DFT results

Tl<sub>2</sub>SnS<sub>3</sub> in C2/m, based on the r²SCAN-rVV10 crystal structure by HSE06 with spin-orbit coupling → calculated band gap 1.16 eV; vs experimental value: band gap 1.44 eV (monoclinic)
silver tantalate (AgTaO<sub>3</sub>) in R3c by optB88-vdW → volume 12.3 Å³ per atom; vs experimental value: volume 12.10 Å³/atom (diffraction)
copper(II) metaarsenite (CuAs<sub>2</sub>O<sub>4</sub>) in P4<sub>2</sub>/mbc by rev-vdW-DF2 → B<sub>0</sub> 32 GPa
hcp Gd in P63/mmc by r2SCAN meta-GGA → elastic constant C<sub>33</sub> 78.7 GPa, elastic constant C<sub>44</sub> 22.9 GPa, elastic constant C<sub>66</sub> 24.8 GPa; vs experimental value: C33 71.2 GPa (single crystal), C44 20.8 GPa (hexagonal, single crystal, 298 K)
NaV<sub>2</sub>O<sub>4</sub> in C2/c by r2SCAN0 → volume 11.6 Å³ per atom; vs experimental value: volume 11.58 Å³/atom (293 K, diffraction)
spinel mercury indium sulfide, r2SCAN-optimized structure by r2SCAN with spin-orbit coupling → calculated band gap 0.93 eV; vs experimental value: band gap 2.0 eV (spinel, 300 K, direct, optical)
alpha-cadmium arsenide in I4<sub>1</sub>/acd by rVV10 → unit cell dimension a 12.932 Å, length of lattice vector c 26.114 Å; vs experimental value: a = 12.653, c = 25.458 Å (centered tetragonal, single crystal, X-ray diffraction)
Lu<sub>5</sub>Sn<sub>3</sub> in P6<sub>3</sub>/mcm by rev-vdW-DF2 → formation enthalpy -0.67 eV per atom
zirconium dodecaboride (ZrB<sub>12</sub>) in Fm-3m by LAK → unit cell dimension a 7.413 Å; vs experimental value: a = 7.408 Å (cubic)
pyrite-type osmium disulfide, r2SCAN-optimized structure by LC-ωPBE → calculated smallest direct gap 5.31 eV
CeMoO4Cl in Pc by optB86b-vdW → magnetic moment per atom 0.12 Bohr magnetons per atom
Pb<sub>4</sub>(BO<sub>3</sub>)<sub>2</sub>(SO<sub>4</sub>) in P2<sub>1</sub>/c by vdW-DF2 → formation enthalpy -1.84 eV per atom
CsCdAuS2 in Cmme by revPBE → formation enthalpy -0.73 eV per atom
Sr<sub>2</sub>Bi<sub>2</sub>O<sub>5</sub> in Pnma, r2SCAN-optimized structure by G₀W₀@r2SCAN → calculated smallest direct gap 4.03 eV
schafarzikite (FeSb<sub>2</sub>O<sub>4</sub>) by DFT-LDA (remark: without LO-TO splitting) → highest Γ-point phonon frequency 637 1/cm; vs experimental value: highest zone-centre phonon 709 cm⁻¹ (polarised Raman)
Zr2SnC MAX phase in P63/mmc by vdW-DF-cx → volume 17.7 Å³ per atom